Simulation summary

MnRh2Lu (Fm-3m) by vdW-DF-C09 => magnetic moment per atom 1.09 μB per atom
CrCuSeTe (P3m1), +0.8% axial strain in the [0001] direction by PBEsol => magnetic moment per atom 0.76 μB per atom
VWO5 (Pmn2_1), ε_biax = +1.2% in the (001) plane by r2SCAN => magnetic moment per atom 0.14 μB per atom
stannite Cu2CoSiS4 by LDA => magnetic moment per atom 0.00 μB per atom
LuEu4Mo2B7 (Cmmm) by PBE+U => magnetic moment per atom 2.02 μB per atom
Mn2NiAuSb2 (R3m), ε_biax = +0.5% in the (0001) plane by PBE => magnetic moment per atom 1.50 μB per atom
Mn2AlB2 MAB phase (Cmmm) by AM05 => magnetic moment per atom 0.13 μB per atom
FeCo3S8 (R-3), +2% biaxial strain in the (0001) plane by HSEsol => magnetic moment per atom 0.25 μB per atom
EuCu5Sn (P6_3/mmc) by PBE+U => magnetic moment per atom 0.00 μB per atom
Mg2Cr2MnO8 (Pmn2_1) by PBE+U => magnetic moment per atom 0.54 μB per atom
NiAs-type CrTe, +2% axial strain in the [11-20] direction by HSE06 => magnetic moment per atom 2.00 μB per atom; vs experiment: unstrained CrTe (NiAs type, P63/mmc): saturation moment per atom = 1.15 μB
RuCoNi (P3m1) by WC => magnetic moment per atom 0.54 μB per atom
VO2(B) (C2/m), on the lattice of TiO2 by PBEsol => magnetic moment per atom 0.33 μB per atom
Mg2Mn3O8 (C2/m) by PBEsol => magnetic moment per atom 0.69 μB per atom
AuBe5-type HfNi5, -3% axial strain in the [110] direction by PBE (remark: doubtful) => magnetic moment per atom 0.06 μB per atom
KMnS2 (C2/c) by PBEsol => magnetic moment per atom 0.50 μB per atom
L10 CoNi, at a pressure of 15 GPa by vdW-DF-cx => magnetic moment per atom 1.11 μB per atom; vs experiment: Co0.5Ni0.5 (alloy, fcc, Fm-3m) at ambient pressure: saturation moment per atom = 1.173 μB (298 K)
LiFePO4 (I-4), spins ferromagnetic by HSEsol => magnetic moment per atom 0.57 μB per atom; vs experiment: LiFePO4 (orthorhombic olivine, Pnma): saturation moment per atom = 0.6286 μB (single crystal, in a saturating field, 5 K, pulsed-field magnetization)
ReFe3Ge8 (C222) by LDA => magnetic moment per atom 0.28 μB per atom
Li4Fe3NiO8 (R-3m) by LDA => magnetic moment per atom 0.28 μB per atom
CrMn2Sn (Fm-3m), in the WMn2Sn lattice by revPBE (remark: doubtful: the cells may be in different spin or electronic states, so their differences needn't come from the stated change) => magnetic moment per atom 0.27 μB per atom
EuGaAl3 (I-4m2), +2% biaxial strain in the (001) plane, other dimensions held by PBEsol => magnetic moment per atom 1.38 μB per atom
FeSn2 (Fmmm) by LDA (VWN) => magnetic moment per atom 0.00 μB per atom
MnP-type FeP, ε_biax = -1.5% in the (001) plane, all other strains zero by PBE => magnetic moment per atom 0.00 μB per atom